compound	space group	case	measured	functional	remark	calculated E<sub>g</sub> [eV]
tetragonal Mo<sub>2</sub>Co<sub>2</sub>Ni	No. 139	-	-	PBEsol	-	0.00
Ta2W2Ge3Si5	Pm	+3.6% uniaxial strain along [001], other dimensions held	-	PBEsol	-	0.00
tetragonal Ta<sub>2</sub>RuFe	No. 123	in the V<sub>2</sub>RuFe lattice	-	r²SCAN	-	0.00
GeSb<sub>2</sub>Se<sub>4</sub>	-	sheet, in-plane uniaxial ε = +1%, ⊥ shortest lattice translation	-	HSEsol	doubtful: the step to a band edge, which was taken from another method's bands, may not hold here	0.35
rhombohedral InAlAsBi	No. 160	-	-	PBE0	doubtful: the run may have ended in a false, metastable or unconverged electronic or spin state	0.40
defect chalcopyrite CdGa<sub>2</sub>Te<sub>4</sub>	-	[001] axis strained uniaxially by -1.5%	-	HSE06@PBE	-	1.69
CdSnO2	P4mm	at 3 GPa	-	HSE06@PBE	-	0.79
rhombohedral HfSiC<sub>2</sub>	No. 160	-	-	HSE06@PBE	-	2.07
SiGe	Pmma	+0.5% biaxial strain in the (001) plane	Si0.5Ge0.5 (alloy, amorphous): optical gap = 1.43 eV (film, hydrogenated a-Si,Ge:H, about 50 at.% Ge, magnetron sputtered, Tauc plot)	HSE06@PBE	-	0.86
orthorhombic ordered AlP<sub>0.25</sub>As<sub>0.75</sub>	No. 38	-	-	SCAN	-	1.64
Ga2AlP3	I-4m2	+0.5% uniaxial strain along [100]	-	HSE06@PBE	-	2.25
monoclinic HfZrNi<sub>2</sub>Si<sub>4</sub>	No. 6	-3% biaxial strain parallel to (001)	-	RPBE	-	0.00
tetragonal K<sub>3</sub>Cl<sub>2</sub>Br	No. 139	-	-	HSE06@PBE	-	5.96
cubic SrTiO3	Pm-3m	-2.4% uniaxial strain along [110]	unstrained SrTiO3 (Pm-3m): band gap = 3.2 eV (bulk)	HSE06	-	3.25
rock-salt MgS	No. 225	[001] axis strained uniaxially by -1.5%	-	GW (G0W0@PBE)	-	4.16
WMo3N4	P2/m	+2.4% biaxial strain in the (010) plane	-	PBEsol	-	0.00
fluorite-type NiSi<sub>2</sub>	-	P = 12 GPa	-	WC	-	0.00
tetragonal TaCrN<sub>2</sub>	No. 123	-	-	LDA	-	0.00
tetragonal ordered Hf<sub>0.25</sub>Zr<sub>0.75</sub>N	No. 123	+1.2% biaxial strain parallel to (001)	-	PBE	-	0.00
monoclinic PbGeSi<sub>10</sub>	No. 8	-	-	PBEsol	-	0.00
Pb3ZrTi2O9	P4mm	-	-	r²SCAN	-	2.22
rutile GeO<sub>2</sub>	No. 136	-	band gap = 4.68 eV (rutile, 10 K, optical absorption)	PBE+D3(BJ)	-	1.38
tetragonal AlNbO<sub>4</sub>	No. 119	-	-	r²SCAN	-	2.11
orthorhombic Pb<sub>4</sub>Zr<sub>2</sub>Sb<sub>2</sub>O<sub>13</sub>	No. 44	[100] axis strained uniaxially by -3.6%	-	PBEsol	-	1.45